Benchmark for rhombohedral BiI3 (R-3)

Formation energy: expt.: -150 kJ/mol, or -0.389 eV/atom (formation enthalpy, 298 K); -150.7 kJ/mol, or -0.3905 eV/atom (formation enthalpy, 298 K); -151 kJ/mol, or -0.391 eV/atom (formation enthalpy, 298 K) | calculated: PBE+D3 -0.77 eV/atom; vdW-DF2 -0.462 eV/atom; GGA-PBEsol -0.448 eV/atom; optB86b-vdW -0.446 eV/atom; OFR2 -0.483 eV/atom; LDA -0.821 eV/atom; PBE0 -0.526 eV/atom; PBE+D3(BJ) -0.787 eV/atom; HSE -0.521 eV/atom; rev-vdW-DF2 -0.445 eV/atom; vdW-DF3-opt2 -0.439 eV/atom; GGA-PBE -0.487 eV/atom; r²SCAN -0.535 eV/atom; r2SCAN, corrected for spin-orbit coupling -0.453 eV/atom
Electronic dielectric constant: expt.: 7.1 (in the basal plane); 6.4 (along c) | calculated: r2SCAN+rVV10 shifted to the HSE06 gap 6.9; r²SCAN 6.01; r2SCAN shifted to the HSE06 gap + SOC 7.82; PBE+D3(BJ) 6.812
Direct gap: expt.: 1.96 eV (smallest direct gap, single crystal, spectroscopic ellipsometry) | calculated: GGA-PBEsol 2.41 eV; rev-vdW-DF2 2.32 eV; PBE0 3.94 eV; LAK, on the r2SCAN+rVV10 structure 2.88 eV; LDA 2.26 eV; SCAN 2.66 eV; HSE 3.09 eV; TASK, on the r2SCAN+rVV10 structure 3.38 eV; HSEsol 3.13 eV; r2SCAN+D3(BJ) 2.70 eV; LAK 2.75 eV; BEEF-vdW 2.53 eV; LC-ωPBE, on the r2SCAN+rVV10 structure 7.33 eV; r²SCAN 2.84 eV
Density: expt.: 5.78 g/cm³ (hexagonal, 298 K); 5.8 g/cm³ (hexagonal layered); 5.778 g/cm³ (hexagonal, 288 K); 5.64 g/cm³ (printed as specific gravity) | calculated: r2SCAN+D3(BJ) 5.618 g/cm³; HSE06+D3 6.08 g/cm³; optB86b-vdW 5.74 g/cm³; r2SCAN+D4 5.54 g/cm³; PBE+D3(BJ) 5.806 g/cm³; r2SCAN+rVV10 5.7 g/cm³; r²SCAN 5.27 g/cm³
Volume: expt.: 42.23 Å³/atom (diffraction) | calculated: r²SCAN 46.44 Å³/atom; PBE+D3 42.16 Å³/atom; GGA-PBEsol 43.19 Å³/atom; HSE06+D3 40.26 Å³/atom; LDA 40.42 Å³/atom; r2SCAN0 46.02 Å³/atom; PET-OMAD-S+D3(BJ) (machine-learned potential) 37.68 Å³/atom; HSEsol 43.83 Å³/atom; MACE-MPA-0+D3(BJ) (machine-learned potential) 41.53 Å³/atom; revPBE+D3 40.98 Å³/atom; HSE 49.67 Å³/atom; GGA-PBE 51.81 Å³/atom; PBE0 49.77 Å³/atom; vdW-DF2 48.31 Å³/atom
Bulk modulus: expt.: 14 GPa (trigonal layered R-3, synchrotron XRD in diamond anvil cell); 11.7 GPa (trigonal BiI3-type (hR24), high-pressure powder XRD) | calculated: r2SCAN+rVV10 12 GPa; PET-OMAD-S+D3(BJ) (machine-learned potential) 16.62 GPa; HSE06+D3(BJ) 15.04 GPa; rVV10 14.36 GPa; r2SCAN+D3(BJ) 10.76 GPa
Lattice constant a: expt.: 7.5 Å; 7.522 Å (trigonal, D0_5 type); 7.498 Å (BiI3 type) | calculated: MS2 7.673 Å; HSE 7.749 Å; LDA 7.408 Å; revPBE+D3 7.457 Å; r²SCAN 7.701 Å; PBE0 7.745 Å; GGA-PBEsol 7.573 Å; optB86b-vdW 7.546 Å; HSE06+D3 7.411 Å; vdW-DF2 7.889 Å; GGA-PBE 7.836 Å; rev-vdW-DF2 7.564 Å; PBE+D3(BJ) 7.525 Å; r2SCAN+D4 7.61 Å
Lattice constant c: expt.: 20.68 Å (BiI3 type); 20.65 Å (DO5); 20.703 Å (trigonal layered) | calculated: OFR2 20.93 Å; r2SCAN-L 21.62 Å; PBE+D3(BJ) 20.64 Å; PBE0 22.99 Å; r2SCAN0 21.72 Å; r²SCAN 21.71 Å; rVV10 20.67 Å; GGA-PBEsol 20.87 Å; GGA-PBE 23.38 Å; LDA 20.03 Å; HSE 22.92 Å; vdW-DF3-opt2 20.61 Å; SCAN 21.43 Å; r2SCAN+D3(BJ) 20.99 Å